r²SCAN run on Pt2Ni2GeTi (P4mm) finished: a-axis lattice constant = 3.658 angstrom, c = 6.290 angstrom, crystal density = 12.39 g cm⁻³, mean NN distance = 2.456 angstrom, mean nearest-neighbour (NN) distance of platinum for a coordination number of 13 = 2.876 angstrom
HISS run on lutetium copper strontium selenide LuCuSrSe3 (Cmcm, no. 63) finished: atomic volume = 24 A^3/atom
HSE run on La2NiZn3 (Pmm2), Cd substituting for Zn (next to 1 Ni and 2 Zn), 1 in 12 finished: electronic density of states near the Fermi level (within about 0.4 eV) = 0.631 states/eV per atom
r²SCAN run on In4P3Sb (P1, no. 1), neutral vacant In site (Va_In) (site 3 of 4), supercell of 32 atoms finished: average outward relaxation of the first-neighbor shell around the defect = -0.393 angstrom, displacement d_max of the most displaced host atom = 0.630 angstrom
HSE12s run on IrCoNi2Al4 intermetallic (I4mm, no. 107), neutral vacant Al site (Va_Al) (site 1 of 2), supercell of 32 atoms finished: electronic density of states near the Fermi level (within about 0.4 eV) = 0.243 states/eV per atom
DSH run on zinc vanadium oxide Zn3V2O8 (Cmce, no. 64), Fe on the vanadium site (Fe_V), 1 out of 4 finished: calculated width of the largest electronic gap close to EF = 3.208 eV, calculated energy of the lowest unoccupied state relative to the highest occupied state = 3.208 eV, net spin magnetization integrated over the cell = 3 Bohr magnetons, max. atomic spin moment ms = 3.347 Bohr magnetons; vs experiment: undoped Zn3V2O8 (Cmce): band gap = 2.96 eV (powder, UV-vis absorption edge with integrating sphere)
HSE run on Sr5Au2Ag intermetallic (Fmmm, no. 69), Cu on the Au site (Cu_Au) (site 2 of 2), 1 out of 8 finished: electronic density of states near the Fermi level (within about 0.4 eV) = 0.534 states/eV per atom
r²SCAN run on tantalum niobium aluminum boride TaNb2AlB8 (P6/mmm, no. 191), W on the Ta site (W_Ta), 1 out of 4 finished: a-axis lattice constant = 3.045 angstrom, c = 13.49 angstrom, average distance from the dopant site to its 12 nearest neighbors = 2.417 angstrom, relative variation of the volume per atom = -0.322 %
GGA-PBEsol run on barium lanthanum gold telluride BaLaAuTe3 (P21/m, no. 11), neutral vacant Te site (Va_Te) (next to 3 Au, 2 Ba and 1 La), 24-atom cell, chemical potentials of the pure elements finished: defect formation energy = 1.7 eV
PET-OMat-S (machine-learned potential) run on Zr2Mn2CGe2 (I4/mmm, no. 139), neutral vacant C site (Va_C), 35-atom cell, chemical potentials of the pure elements finished: defect formation energy = 0.2 eV
r²SCAN run on IrRh2In3 intermetallic (Cmmm, no. 65) finished: atomic volume = 17 A^3/atom
r²SCAN run on tin silicide SnSi3 (P-4m2, no. 115), neutral native Sn interstitial (Sn_i), supercell of 32 atoms finished: displacement d_max of the most displaced host atom = 2.473 angstrom